DFT results

1. RePd6Au2 (space group C2/m), +1% biaxial strain in the (010) plane: GGA-PBEsol atomic volume 15 Å³/atom
2. I6In2Sn (space group R3, rhombohedral): SCAN+rVV10 atomic volume 43 Å³/atom
3. Ti3Pd5 (space group P4/mmm), +1.2% uniaxial strain along [100]: PET-OMat-S (machine-learned potential) atomic volume 16 Å³/atom
4. Al4NPAs2 (space group P3m1), at 2 GPa: GGA-PBEsol atomic volume 18 Å³/atom
5. C8H6Br4 (space group P-1, triclinic), at 4 GPa: DFT-LDA atomic volume 11 Å³/atom [expt.: C8H6Br4 (P-1) at ambient pressure: volume = 14.70 Å³/atom (100 K, diffraction)]
6. Bi3La4Te (space group P2/c, monoclinic), +0.5% biaxial strain in the (100) plane: r2SCAN meta-GGA atomic volume 36 Å³/atom
7. AsAt3P2Sr6 (space group C2/c, monoclinic): HSE06 hybrid DFT atomic volume 36 Å³/atom
8. Cu2FePd8 (space group C2/m, monoclinic), +2% biaxial strain in the (001) plane: MACE-MPA-0 (machine-learned potential) atomic volume 15 Å³/atom